{"compound": "lutetium silver ruthenium oxide (LuAg2RuO4)", "space_group": "#12", "method": "WC", "net magnetic moment [μB/atom]": 0.11}
{"compound": "MnAl (manganese aluminum)", "space_group": "#221", "system": "cell parameters taken from MnZn", "method": "DFT-PBE", "net magnetic moment [μB/atom]": 0.00}
{"compound": "Fe6PtPd", "space_group": "P4/mmm", "method": "EAM (force field)", "shear modulus (Hill average) [GPa]": 42.80, "Young's modulus (Hill average) [GPa]": 117.1, "elastic constant C11 [GPa]": 169.0, "elastic constant C12 [GPa]": 137.0, "elastic constant C13 [GPa]": 138.4, "elastic constant C33 [GPa]": 167.7}
{"compound": "GeSi2N4", "space_group": "#74", "method": "SevenNet-0 (machine-learned potential)", "lowest optical phonon at the zone centre (negative if imaginary) [cm⁻¹]": 169.1}
{"compound": "ordered Cd0.2Hg0.8S", "space_group": "#119", "method": "hybrid DFT (HSE06)", "calculated smallest direct gap [eV]": 0.616}
{"compound": "L10 RhTi", "system": "under biaxial strain of +2.4% in the (001) plane", "method": "DFT-PBE", "remark": "doubtful", "energy relative to the unstrained cell [meV/atom]": 6.887}
{"compound": "In2O3 (indium(III) oxide)", "space_group": "#191", "method": "DFT-PBE", "density [g/cm³]": 5.463, "mean distance to the nearest neighbour [Å]": 2.219, "lattice constant a [Å]": 5.758, "lattice constant c [Å]": 2.939, "mean distance from the In site to its 6 nearest neighbours [Å]": 2.219, "measured": "In2O3 (cubic, Ia-3): density = 7.18 g/cm³ (298 K)"}
{"compound": "barium lanthanum niobium oxide (Ba2LaNbO6)", "space_group": "#12", "system": "under biaxial strain of +1.5% in the (010) plane", "method": "PET-OMat-S (machine-learned potential)", "volume [Å³/atom]": 16.9, "measured": "unstrained Ba2LaNbO6 (C2/m): volume = 16.10 Å³/atom (diffraction)"}